Simulation summary

Experimentally, unstrained Sn (Fd-3m) has a volume of 34.19 Å³/atom (diffraction).
Task: estimate the LAK result for gray tin (tin) (ε_biax = -1% in the (110) plane).
Answer: volume 37 Å³/atom